First-principles data

At the PET-MAD-S 1.6+D3(BJ) (machine-learned potential) level, GaAlSb2 [R3m] (remark: without LO-TO splitting) shows a highest zone-center phonon of 324 cm⁻¹. As measured, unstrained Mn2CoGe (F-43m) has a saturation moment per atom of 0.7475 μB (polycrystal, 5 K, SQUID). According to PBEsol, inverse Heusler Mn2CoGe [F-43m] (+0.5% uniaxial strain along [001]) (remark: doubtful) has a magnetic moment of 0.75 μB per atom. According to mBJ, Sb2SiO5 [Cmc2_1, orthorhombic] has a hole mass (harmonic mean over directions) of 2.165 m_e. According to SevenNet-l3i5 (machine-learned potential), PtPd2NiSi4 [Pm, monoclinic] (-0.75% biaxial strain in the (001) plane) has a volume of 14.4 Å³ per atom. According to PET-MAD-S 1.6 (machine-learned potential), Sc3YIn2Ga3N9 [P31m, trigonal] has a volume of 11.3 Å³ per atom. At the LDA level, ZrSnS3Se [P3m1, trigonal] (remark: doubtful: the gap is so narrow that the bands may be inverted) shows a hole mass (harmonic mean over directions) of 0.290 m_e. At the PBEsol level, LiCaGa [P-6m2, hexagonal] (-2.4% biaxial strain in the (0001) plane) shows a mean in-plane stress, positive in tension of -1.957 GPa. According to MACE-MPA-0 (machine-learned potential), TiNiAl2 [Fm-3m, cubic] has a bulk modulus of 150 GPa. In experiments on Fe0.5Ni0.5 (alloy, Fm-3m), the saturation moment per atom is 1.69 μB (experimental value quoted from Swartzendruber et al.). According to PBEsol, L10 NiFe has a magnetic moment of 1.65 μB per atom. At the PBEsol level, In2PAs [P-4m2, tetragonal] (+4.5% shear strain between [110] and [001]) shows an energy relative to the unstrained cell of 6.279 meV/atom and a shear stress of 1.682 GPa. According to PBE, LaRhGe3 [I4mm, tetragonal] has a density of states within about 0.2 eV of the Fermi level of 0.341 states/eV per atom. According to revTPSS, SnReTe4 [P-6m2, hexagonal] (remark: doubtful: it includes the strain energy of another functional's geometry) has a formation energy of 0.10 eV per atom. According to EAM (force field), hcp Au [P63/mmc] (+5.4% shear strain between [1-100] and [0001]) has a lowest optical phonon at the zone centre (negative if imaginary) of 46.92 cm⁻¹. At the PBE level, SrLi4CTe [R3m, rhombohedral] (at 3 GPa) shows a volume of 16.7 Å³ per atom. At the PET-OMat-S (machine-learned potential) level, Zn8S5Se3 [P3m1] shows a volume of 21.5 Å³ per atom. At the r2SCAN level, GaAlN2 [F-43m, cubic] (remark: doubtful: it includes the strain energy of another functional's geometry) shows a formation energy of -1.09 eV per atom. According to PBE, Pb5SnS4Se2 [C2/m] (-3% uniaxial strain along [010]) has a volume of 27.4 Å³ per atom. At the LDA level, CaLaScO4 [I4mm, tetragonal] (on the lattice of CaLaInO4) shows a computed smallest direct gap of 3.467 eV. According to SevenNet-0 (machine-learned potential), Ge5S3Te2 [I4/mmm, tetragonal] has a volume of 23.4 Å³ per atom. At the PBE level, Cd2SSe [P3m1] shows an electron effective mass of 0.08 electron masses. According to PET-OMat-S (machine-learned potential), Mo4AlSe8 [F-43m, cubic] has a longitudinal speed of sound in a polycrystal of 4.510 km/s, a transverse speed of sound in a polycrystal of 2.547 km/s and an elastic Debye temperature of 306.7 K. According to PET-OMAD-S+D3(BJ) (machine-learned potential), LiAlSi2N4 [I-4] has an elastic constant C44 of 178.3 GPa, a Poisson's ratio (Hill average) of 0.245, a longitudinal speed of sound in a polycrystal of 10.40 km/s, a transverse speed of sound in a polycrystal of 6.040 km/s and an elastic Debye temperature of 943.2 K. According to PBE, Zr4Co7Ge6 [Im-3m, cubic] (-1.5% uniaxial strain along [001]) has a density of 8.281 g/cm³, a mean distance to the nearest neighbour of 2.508 Å, a shortest distance from Ge to its first shell of neighbours of 2.413 Å, a longest distance from Ge to its first shell of neighbours of 2.866 Å and a mean transverse strain of 0.435 %. According to GFN1-xTB (tight binding), AlGa3P4 [P-43m] (+1.5% biaxial strain in the (001) plane) has a volume of 22.5 Å³ per atom. As measured, SiC (F-43m) has a band gap of 2.2 eV (3C, 298 K). According to rSCAN, 3C-SiC [F-43m] has a computed band gap of 1.74 eV. At the PET-OMat-S+D3(BJ) (machine-learned potential) level, rhombohedral AlF3 (on the lattice of GaF3) shows a shear modulus (Hill average) of 62.47 GPa, a Young's modulus (Hill average) of 104.7 GPa, an elastic constant C11 of 90.05 GPa, an elastic constant C12 of -48.67 GPa, an elastic constant C13 of 12.29 GPa and an elastic constant C33 of 160.6 GPa. At the SevenNet-0 (machine-learned potential) level, NbMoGa10 [R-3, rhombohedral] (remark: without LO-TO splitting) shows a highest zone-center phonon of 196 cm⁻¹. According to PET-MAD-S 1.6 (machine-learned potential), TaNb2P3 [Immm] has a lowest optical phonon at the zone centre (negative if imaginary) of -125.5 cm⁻¹. Experiment gives unstrained AgBr (phase not stated) a smallest direct gap of 4.44 eV (4.2 K, exciton peak plus binding energy, optical absorption). At the AM05 level, AgBr [Fm-3m, cubic] (on the lattice of AgCl) shows a computed smallest direct gap of 3.038 eV. At the PBE level, AuFeOTe [Cmme, orthorhombic] (-1.5% biaxial strain in the (001) plane) shows a magnetic moment of 0.00 μB per atom. According to CHGNet 0.3.0 (machine-learned potential), cubic PbTiO3 [Pm-3m] has a lowest optical phonon at the zone centre (negative if imaginary) of -225.7 cm⁻¹. At the MACE-MPA-0 (machine-learned potential) level, GaAlPSb [P3m1, trigonal] shows a shear modulus (Hill average) of 30.91 GPa, a Young's modulus (Hill average) of 79.39 GPa, an elastic constant C11 of 97.29 GPa, an elastic constant C12 of 43.18 GPa, an elastic constant C13 of 35.72 GPa and an elastic constant C33 of 130.0 GPa.